crystal; symmetry; system; method; remark; ω_max(Γ) [cm^-1]; observed
Si2GeSn; P-4m2, no. 115; -; LDA; without LO-TO splitting; 377; -
rock-salt RbCl; -; -; PBE; without LO-TO splitting; 102; RbCl (Fm-3m): highest zone-centre phonon = 118 cm⁻¹ (film, far-infrared transmission)
Hf2NbO6; P-3m1, no. 164; -; MACE-MPA-0 (machine-learned potential); without LO-TO splitting; 595; -
ScCu2; I4/mmm, no. 139; +1.6% biaxial (001) strain at constant perpendicular cell length; PET-MAD-S 1.6 (machine-learned potential); without LO-TO splitting; 245; -